Computed values

* Al2 O6 Sr3 (I4/mmm): r2SCAN meta-GGA E_f -3.17 eV per atom [experimental value: Al2 O6 Sr3 (Pa-3): formation enthalpy -844.79 kcal/mol (298 K)]
* BaFe2Al9 (P6/mmm): r2SCAN meta-GGA elastic shear modulus 50 GPa, Young's modulus E 124 GPa
* B1 Mn3 (Cmcm): r2SCAN meta-GGA lowest antisite pair formation energy 3.00 eV
* Fe31 Ga16 Ti16 (I4̄3m), spin polarisation off: r2SCAN meta-GGA density 7.82 g/cc, cohesive energy Ec 4.34 eV per atom, N(EF) 1.179 per eV per atom
* Lu1 O6 V2 (P1̄): r2SCAN+U calculated Eg 1.25 eV
* TiNb2 (Cmcm), (061) surface: DFT (PBEsol) γ_surf 2.27 J m-2
* Ga4 Pt4 Rb1 (I4/m), (100) face: r2SCAN meta-GGA γ_surf 0.62 J m-2
* Gd2 Ge1 O5 (P2₁/c): r2SCAN meta-GGA volume per atom 13.7 Å³/atom
* Ga2 S2 Te1 (I4₁md), (211) face: r2SCAN meta-GGA (remark: may be polar) γ_surf 0.58 J m-2
* Zn16Ge15SiO48 (R3): r2SCANh calculated band gap in the presence of spin-orbit coupling 4.34 eV, density 6.26 g/cc, ΔE vs. competing phases 25 meV/atom
* Ag2 Hg1 Se4 Si1 (Pc): HSE06 hybrid DFT calculated Eg 1.40 eV
* Sr2RhCu (Amm2): r2SCAN meta-GGA bulk elastic modulus 36 GPa
* Rb2Ir3O8 (C2/m): r2SCAN meta-GGA bulk elastic modulus 73 GPa
* Ce1 Cu2 Zn3 (P6/mmm): r2SCAN meta-GGA volume per atom 16.4 Å³/atom [experimental value: volume 16.45 Å³/atom (diffraction)]
* F7 Hf1 Y1 (P2₁): r2SCAN meta-GGA density 4.81 g/cc, ΔE vs. competing phases 14 meV/atom, cohesive energy Ec 6.09 eV per atom
* NaCl-type CaTe: r2SCAN+rVV10 volume per atom 32.0 Å³/atom [experimental value: volume 31.93 Å³/atom (diffraction)]
* S1 Ti3 (Cmcm), spin polarisation off: r2SCAN meta-GGA density 4.86 g/cc, cohesive energy Ec 5.17 eV per atom, N(EF) 0.639 per eV per atom
* Lu5 Pd4 Si6 (Immm): RPBE (remark: +1.92 eV and +1.52 eV on other faces) RPBE adsorption energy of C 2.25 eV
* SrMg28CdZn2O32 (I4/mmm): r2SCANh calculated band gap in the presence of spin-orbit coupling 4.72 eV, density 4.08 g/cc, ΔE vs. competing phases 69 meV/atom
* Ge2 Hf2 Zr1 (P4/mbm), (301) face: r2SCAN meta-GGA work function 3.93 eV
* Bi1 In1 Te1 (Pnma): an optimally tuned hybrid (PBE-based) tuned fraction of short-range exact exchange 24.8 %, spread of the WF selected for tuning 6.04 Å²
* Li5Zn2Ge2 (P-3m1): r2SCAN meta-GGA E_f -0.37 eV per atom
* Bi2 O2 S1 (Pnnm): HSE06 hybrid DFT calculated Eg 1.58 eV
* Ga3 La3 Pt8 (C2/m): r2SCAN+rVV10 density 13.46 g/cc, ΔE vs. competing phases 1 meV/atom, cohesive energy Ec 6.10 eV per atom, N(EF) 0.33 per eV per atom